Computed values

| compound | symmetry | case | theory | remark | result | lab value |
|---|---|---|---|---|---|---|
| TiSSe | - | two-dimensional (2D) nanosheet, uniaxial strain of +3% in the sheet plane, transverse to the shortest primitive vector | GFN1-xTB (tight binding) | - | strain energy per atom 3.884 meV atom⁻¹; uniaxial stress (tension positive) 1.181 N/m | - |
| Ta<sub>3</sub>AlC<sub>2</sub> MAX phase | - | -2.25% axial strain along [0001] at fixed cross-section | r2SCAN meta-GGA | - | density of electronic states g(E) within roughly 0.4 eV on either side of the Fermi level 0.181 states/eV per atom; strain energy per atom 9.043 meV atom⁻¹; tension-positive uniaxial stress -9.698 GPa | - |
| tetragonal Sc<sub>2</sub>AlN<sub>3</sub> | I4/mmm, tetragonal | -1.2% biaxial strain parallel to (110) | PET-OMat-S+D3(BJ) (machine-learned potential) | - | average volume per atom 10.2 A^3/atom | - |
| orthorhombic PtFe<sub>5</sub> | Cmmm, orthorhombic | - | DFT (PBE) | - | D(E<sub>F</sub>) 0.622 states/eV per atom; spin polarization ratio near the Fermi energy -49.82 %; largest atomic spin magnetic moment 2.731 μ_B | - |
| tetragonal Li<sub>2</sub>CdSiS<sub>4</sub> | I-4, tetragonal | under uniaxial strain of -3% in the [001] direction | DFT (PBE) | - | static dielectric constant 8.0 | - |
| orthorhombic TiTaSi | Pnma, orthorhombic | - | MACE-MPA-0 (machine-learned potential) | - | bulk modulus B 176 GPa | - |
| hexagonal W<sub>3</sub>HfS<sub>8</sub> | P-6m2, hexagonal | - | PBE+D3(BJ) | - | average volume per atom 18.3 A^3/atom | - |
| orthorhombic FeCoPdAu | Pmmm, orthorhombic | [001]–[100] shear strain: +1.5% | EAM (force field) | - | strain energy per atom 0.716 meV atom⁻¹; stress in shear 1.120 GPa | - |
| SbSe2F | P42/mmc | - | SevenNet-0 (machine-learned potential) | - | wavenumber of the lowest-lying optical phonon at the Brillouin zone centre (negative if imaginary) -306.4 1/cm | - |
| trigonal AuCuSn<sub>2</sub> | P3m1, trigonal | -3.6% biaxial strain parallel to (0001) | optB88-vdW | doubtful | strain energy per atom 23.96 meV atom⁻¹ | - |
| orthorhombic Hf<sub>2</sub>CSi | Pmc2<sub>1</sub>, orthorhombic | - | RPBE | - | density of electronic states g(E) within roughly 0.2 eV on either side of the Fermi level 0.219 states/eV per atom | - |
| trigonal Sn<sub>3</sub>PtSe<sub>8</sub> | P-3m1, trigonal | -1.6% biaxial strain parallel to (0001) | r2SCAN+rVV10 | - | strain energy per atom 5.949 meV atom⁻¹; average in-plane normal stress (+ tensile, − compressive) -2.402 GPa | - |
| cubic calcium difluoride | Fm-3m, cubic | under uniaxial strain of +0.75% in the [110] direction | DFT (PBE) | - | average volume per atom 14.1 A^3/atom | unstrained CaF2 (Fm-3m): volume = 13.50 Å³/atom (100 K, diffraction) |
| rhombohedral ordered Sc<sub>0.4</sub>In<sub>0.2</sub>Al<sub>0.4</sub>N | R-3m, rhombohedral | - | PET-MAD-S 1.6 (machine-learned potential) | - | average volume per atom 10.3 A^3/atom | - |
| HfZr4N5 | C2/m | - | DFT (PBE) | - | shortest center-to-vertex distance in the Hf coordination polyhedron 2.255 Å; maximum first-shell Hf–neighbour separation r<sub>max</sub> 2.255 Å | - |
| rhombohedral Ga<sub>5</sub>AlN<sub>6</sub> | R3, rhombohedral | under uniaxial strain of -0.8% in the [0001] direction | HSE06@PBE | - | theoretical minimum direct band gap 3.367 eV | - |